Simulation summary

L10 iron palladium, FM state / SCAN / density of states N(E) averaged over approximately EF ± 0.4 eV: 0.580 states/eV per atom / spin polarisation of the electronic states near the Fermi level: -56.31 % / maximum local spin moment: 3.158 μB [observed: FePd (P4/mmm): ordered moment 3.01 μB (for Fe, extrapolated from room temperature to 0 K, by neutron diffraction)]